First-principles data

crystal	symmetry	case	method	remark	result	observed
Ni2CoSi6	#71	at 2.5 GPa	LAK	-	electronic DOS in a window of about ±0.2 eV centered on the Fermi energy 0.117 states/eV per atom	-
CuLiO	#139	+3.38% shear strain between [110] and [001]	rigid-ion Morse (force field)	-	strain-induced change in total energy -0.162 meV per atom; shearing stress -0.127 GPa	-
ZrSiC2	P63mc	+1.5% biaxial strain in the (0001) plane	DFT-LDA	-	calculated minimum direct band gap 0.905 eV	-
ordered Al0.4Ga0.6As	#160	-	MACE-MPA-0 (machine-learned potential)	-	average volume per atom 23.5 Å^3/atom	-
alpha-cristobalite SiO2	-	-	MACE-MPA-0 (machine-learned potential)	-	average volume per atom 15.5 Å^3/atom	volume = 14.36 Å³/atom (301 K, diffraction)
ordered WS0.5Se1.5	-	2D slab	r2SCAN meta-GGA	doubtful	electron affinity 3.43 eV	-
rock-salt ZrN	-	-1.2% biaxial strain in the (001) plane	DFT (PBEsol)	-	min. optical phonon freq. at Γ (imag. as negative) 487.6 cm^-1	-
GaAgSeTe	#156	-0.8% uniaxial strain along [0001]	DFT (PBE)	-	electronic DOS in a window of about ±0.2 eV centered on the Fermi energy 0.361 states/eV per atom; average vF 6.318 10⁵ m/s	-
YScGaN3	Imm2	-3% biaxial strain in the (001) plane	MACE-MPA-0+D3(BJ) (machine-learned potential)	-	strain-induced change in total energy 26.86 meV per atom; half-trace of the in-plane stress tensor (compression negative) -12.80 GPa	-
ZnCd3S3Se	#160	-	DFT (PBEsol)	-	me* 0.11 m₀	-
CdMgSSe	#160	+2.4% uniaxial strain along [0001]	vdW-DF	without LO-TO splitting	highest phonon wavenumber at q = 0 (without LO–TO splitting) 315 cm^-1	-
TaTi3Si4	#47	-	DFT (PBEsol)	-	average volume per atom 14.5 Å^3/atom	-
ordered Sc0.75Al0.25N	#12	-	DFT (PBEsol)	-	Debye characteristic temperature from elastic data 907.9 K	-
rhombohedral perovskite NbKO3	-	-	DFT (PBE)	-	calculated minimum direct band gap 3.055 eV	-
BiSbTe3	-	2D slab, +3% biaxial strain in its plane	DFT (PBEsol)	-	average nearest-neighbor distance 3.062 Å; geometric thickness (center to center of the outermost atoms) 7.192 Å; shortest center-to-vertex distance in the Bi coordination polyhedron 3.059 Å; maximum first-shell Bi–neighbour separation r_max 3.239 Å	-
ordered Cd0.5Zn0.5Te	#115	-	DFT (PBE)	-	me* 0.06 m₀	-